DFT (r2SCAN) predicts that Ta3HfC4 (tantalum hafnium carbide) (I4/mmm, no. 139) (keeping the Ta3NbC4 lattice) has a computed VBM–CBM gap of 0.00 eV. DFT (PBE) gives AlB2-type zirconium diboride a mean density of states in a window of roughly ±0.4 eV centred on E_F of 0.094 states/eV per atom. DFT (LDA) gives CGeTi2 MAX phase (P6_3/mmc, no. 194) (under 12 GPa) a cell volume per atom of 12.0 Å³ per atom. DFT (PBEsol) predicts that B1 strontium sulphide (-0.5% [001] uniaxial strain) has a bulk modulus B_0 of 54 GPa. When unstrained SrS (Fm-3m) is measured, the bulk modulus is 58 GPa. MACE-MPA-0 (machine-learned potential) predicts that NaNCO (R3m) (-0.75% biaxial strain in the (0001) plane) has a cell volume per atom of 14.9 Å³ per atom. In experiments on unstrained NaNCO (R3m), the volume is 13.93 Å³/atom (diffraction). SevenNet-l3i5 (machine-learned potential) gives intermetallic ZrCd2Al (Fm-3m, no. 225) a formation energy of -0.01 eV/atom. DFT (PBEsol) gives vacancy-ordered double perovskite cesium chloroplatinate (Fm-3m, no. 225) a bulk modulus B_0 of 12 GPa. DFT (r2SCAN) predicts that rock-salt LaP (Fm-3m) (+1.5% uniaxial strain along [001], other dimensions held) has an E_strained − E_unstrained of 3.092 meV/atom and a uniaxial stress (+ tensile, − compressive) of 2.301 GPa. optB86b-vdW predicts that beta-lithium aluminide has a computed VBM–CBM gap of 0.00 eV. Experiment gives it a band gap of 0 eV (NaTl type, metallic, no gap). HSE03 gives cubic boron nitride (+2.4% [110] uniaxial strain) a computed VBM–CBM gap of 5.18 eV. As measured, unstrained BN (cubic, F-43m) has a band gap of 6.4 eV. DFT (PBEsol) predicts that CMoSiW (P3m1, no. 156) has a lowest zone-centre optic mode frequency (negative when imaginary) of 169.0 cm-1, a 300 K lattice-scattering resistivity in the basal plane of 26.64 μΩ·cm, a phonon resistivity ρ_ph parallel to c at T = 300 K of 13.73 μΩ·cm, an EPC constant λ of 0.313 and an electron mean free path at 300 K of 7.988 nm. DFT (PBE) gives fluorite-type lanthanum dihydride a mean density of states in a window of roughly ±0.2 eV centred on E_F of 0.295 states/eV per atom, an average Fermi velocity of 5.448 10⁵ m/s, a G_VRH of 33.88 GPa, a Young's modulus (Voigt–Reuss–Hill average) of 87.20 GPa, an elastic stiffness constant C11 of 94.60 GPa and an elastic stiffness constant C12 of 54.96 GPa.